DFT results

formula	space group	case	method	remark	result	experiment
B2 AlRu	Pm-3m	(110) surface, 6.4 Å film	MACE-MPA-0 (machine-learned potential)	-	specific surface energy 2.27 J/m^2	-
cuprite (copper(I) oxide)	-	(111) slab, 9.8 Å thick	PBEsol+D3(BJ)	-	calculated minimum direct band gap 0.556 eV	bulk Cu2O (Pn-3m): band gap = 2.0 eV (0 K)
TiSn₃S₃Se₅	P3m1	Sn-site Ga (site 1 of 3), on 1 of 9 sublattice sites	rev-vdW-DF2	-	calculated gap between the highest occupied and lowest unoccupied levels 0.000 eV	-
CrB-type calcium monosilicide	-	-	DFT (PBEsol)	-	lattice parameter along the a axis 4.475 Å; cell parameter along the b axis 10.64 Å; c lattice constant 3.864 Å	a = 4.59, b = 10.795, c = 3.91 Å (diffraction, on the paper's own axes)
Heusler-type trimanganese silicide	-	-	revTPSS	-	largest local spin magnetic moment μ_spin 1.678 Bohr magnetons	ordered moment = 0.19 μB (DO3, for Mn, A,C site)
AlB2-type lutetium diboride	-	-	DFT (r2SCAN)	-	volume per atom 11.2 Å^3/atom	volume = 11.26 Å³/atom (diffraction)
B20 PtGa	-	-	DFT (PBE)	doubtful	electronic density of states near the Fermi level (within about 0.4 eV) 0.212 states/eV per atom	-
CoAl₃	Pm3̄m	-	PET-OMat-S (machine-learned potential)	-	formation energy -0.22 eV atom⁻¹	CoAl3 (phase not stated): formation enthalpy = -36.4 kcal/mol (298 K)
GeBi₂Te₄	R3̄m	ultrathin sheet, 1L	rev-vdW-DF2	-	E_vac − E_VBM 5.37 eV	-
Pt₂GeSi	P2₁/m	(010) slab, 5.5 Å thick	DFT (r2SCAN)	-	electron work function 4.81 eV	-
Cu₃SSe₂	Cmcm	Se-site P, on 1 of 12 sublattice sites	DFT (PBE)	-	substitutional energy 0.32 eV	-
Zr₃Ti₄N₇	C2/m	-	DFT (r2SCAN)	-	electronic density of states near the Fermi level (within about 0.4 eV) 0.410 states/eV per atom	-